Simulation summary

DFT-HSE06 run on CsCaN3O6 (R3), neutral Xe_i, 44-atom cell finished: theoretical max. energy gap near E_F = 4.103 eV, theoretical energy separation between the highest filled and lowest empty states = 4.103 eV
DFT-HSE06 run on Si7C4Ge3 (R3), neutral Si vacancy (next to 1 C), 42-atom cell finished: theoretical max. energy gap near E_F = 0.592 eV, theoretical energy separation between the highest filled and lowest empty states = 0.592 eV
DFT-PBEsol run on zinc-blende magnesium selenide, Sb_Mg, 1 in 27 finished: theoretical max. energy gap near E_F = 1.614 eV, theoretical energy separation between the highest filled and lowest empty states = 0.000 eV [experiment: undoped MgSe (zinc blende, F-43m): band gap 4.05 eV (300 K)]
DFT-HSE06 run on B6PAs3Sb2 (P3m1), Si substituting for As (site 1 of 3), 1 in 12 finished: theoretical max. energy gap near E_F = 0.989 eV, theoretical energy separation between the highest filled and lowest empty states = 0.000 eV
DFT-HSE06 run on monoclinic yttrium niobate, Se_O (3-fold site), 1 in 16 finished: theoretical max. energy gap near E_F = 3.440 eV, theoretical energy separation between the highest filled and lowest empty states = 3.440 eV [experiment: undoped YNbO4 (C2/c): band gap 4.1 eV (powder, absorption edge and luminescence excitation)]
DFT-HSE06 run on Li2SO4 (Cmcm), neutral S vacancy, 42-atom cell finished: theoretical max. energy gap near E_F = 5.523 eV, theoretical energy separation between the highest filled and lowest empty states = 5.523 eV
HSE06+D3(BJ) run on ordered GaTe0.5S0.5 (Cm), Zn_Ga (site 1 of 6), 1 in 18 finished: theoretical max. energy gap near E_F = 1.018 eV, theoretical energy separation between the highest filled and lowest empty states = 0.000 eV
r²SCAN+D3(BJ) run on GaPOS3 (P1), Cl_O, 25% Cl (remark: doubtful) finished: theoretical max. energy gap near E_F = 1.086 eV
r²SCAN+SOC run on Ge4S2SeTe (R3m), neutral S_Se, 32-atom cell finished: theoretical max. energy gap near E_F = 0.381 eV, theoretical energy separation between the highest filled and lowest empty states = 0.381 eV
DFT-HSE06 run on BaRhBiO6 (P312), neutral Rh_i, 27-atom cell (remark: doubtful) finished: theoretical max. energy gap near E_F = 0.958 eV
DFT-r2SCAN run on In4GaAl2As7 (Cm), neutral Vac_As (site 4 of 7), 42-atom cell (remark: doubtful) finished: theoretical max. energy gap near E_F = 0.857 eV
HISS run on KNaRu2O6 (C2/c) (remark: not the ground state) finished: theoretical max. energy gap near E_F = 3.299 eV, theoretical energy separation between the highest filled and lowest empty states = 3.299 eV, largest local spin magnetic moment μ_spin = 0.503 μB